First-principles data

formula; space group; case; functional; remark; result; lab value
cubic perovskite CaVO3; -; under 6 GPa; DFT-r2SCAN; doubtful; largest spin moment on one atom 0.776 μB; -
lead hafnium titanium oxide Pb3HfTi2O9; Cmmm; under 2 GPa; PET-MAD-S 1.6 (machine-learned potential); -; volume 12.7 Å³/atom; -
Tl2ClI; Amm2; -; rVV10; -; hole mass (harmonic mean over directions) 0.356 m_e; -
Li4PdCdIn2; R3m; -; LAK; -; density of states within about 0.2 eV of the Fermi level 0.322 states/eV per atom; -
Al4PAs3; I-42m; -; GFN1-xTB (tight binding); -; lowest optical phonon at the zone centre (negative if imaginary) 67.48 cm⁻¹; -
hexagonal diamond elemental silicon; -; +0.5% axial strain in the [1-100] direction; DFT-PBEsol; -; "lattice constant a 3.839 Å; lattice constant c 6.322 Å; density 2.319 g/cm³; mean distance to the nearest neighbour 2.350 Å; shortest distance from Si to its first shell of neighbours 2.350 Å; longest distance from Si to its first shell of neighbours 2.367 Å"; "unstrained Si (Si(IV), hexagonal hP4, P63/mmc): a = 3.8, c = 6.28 Å (293 K, metastable phase); unstrained Si (α): density = 2.33 g/cm³ (298 K)"
cesium selenide Cs2Se3; Cmc2_1; -; MACE-MPA-0 (machine-learned potential); doubtful: it relaxed to a cell whose proportions differ from the given one's by over 8%; volume 41.5 Å³/atom; volume = 37.86 Å³/atom (diffraction)
rocksalt lanthanum monosulphide; Fm-3m; -; DFT-PBE; -; "density of states within about 0.2 eV of the Fermi level 0.464 states/eV per atom; mean Fermi velocity 8.665 10⁵ m/s"; -